W3ZrSe4Te4 [P3m1] | DFT-HSE06 | calculated band gap 0.00 eV
Zn2SnGeN4 [Pc] | HSE06@PBE | calculated band gap 1.97 eV
TiRu2Cu [P4/mmm], using the TiRu2Al cell parameters | WC | calculated band gap 0.00 eV
ordered Ga0.5Al0.5Sb [P3m1] | PBEsol+D3(BJ) | calculated band gap 0.46 eV
PbAl2ZrO6 [R32] | HSE06@PBE | calculated band gap 3.59 eV
ordered Ga0.75Al0.25As [Cm], -1% biaxial strain parallel to (001) | DFT-PBEsol | calculated band gap 0.71 eV; vs observed: Ga0.75Al0.25As (alloy, F-43m): band gap 1.81 eV (film, 300 K, direct, reflectivity)
TaNb5N6 [P-62m], biaxially strained by +1.6% in the (0001) plane, cell otherwise fixed | DFT-r2SCAN | calculated band gap 0.00 eV
ScTlS2 [P63/mmc] | DFT-HSE06 | calculated band gap 1.45 eV; vs observed: band gap 1.51 eV (optical)
FeCoNi2B4 [Pmm2], Pmm2 configuration, 40% heteroatomic pairs | DFT (LDA) | calculated band gap 0.00 eV
RhNbO4 [I41md] | DFT-PBEsol | calculated band gap 0.90 eV
Hg2AuBi [F-43m], at 6 GPa | DFT-r2SCAN | calculated band gap 0.00 eV
InGa2P3 [P3m1], using the InGa2As3 cell parameters | PBE0 | calculated band gap 1.49 eV
GeSb [Fm-3m], +2% biaxial strain parallel to (001) | DFT-PBE | calculated band gap 0.00 eV
ZrTaGe2 [Pmm2], -2.4% [010] uniaxial strain, lateral dimensions fixed | DFT-r2SCAN | calculated band gap 0.00 eV
HfZr2TiO8 [C222] | DFT (LDA) | calculated band gap 2.93 eV
Ru2CoPtAl4 [Cmmm] | DFT-r2SCAN | calculated band gap 0.00 eV